Computed values

Task: estimate the optB88-vdW result for tetragonal BiOCl.
Answer: lattice constant a 3.926 Å and lattice constant c 7.429 Å
Experimentally, it has a = 3.89, c = 7.36 Å (PbFCl type).

Q: What does BEEF-vdW, with its ensemble's spread give for rutile IrO2?
A: The formation energy is -0.8 eV per atom.
In the lab, it shows a formation enthalpy of -240.16 kJ/mol (298 K).

Task: estimate the r2SCAN+D3 result for YCu2 [Imma].
Answer: elastic constant C33 129 GPa, elastic constant C44 12.9 GPa and elastic constant C66 13.0 GPa

Task: estimate the HSE result for rhombohedral Bi2Te3 (after r2SCAN+rVV10 structural relaxation) (remark: on the structure from r²SCAN+rVV10).
Answer: electronic permittivity 22.9
Experimentally, it has an electronic permittivity of 85 (single crystal, in the basal plane, infrared optics).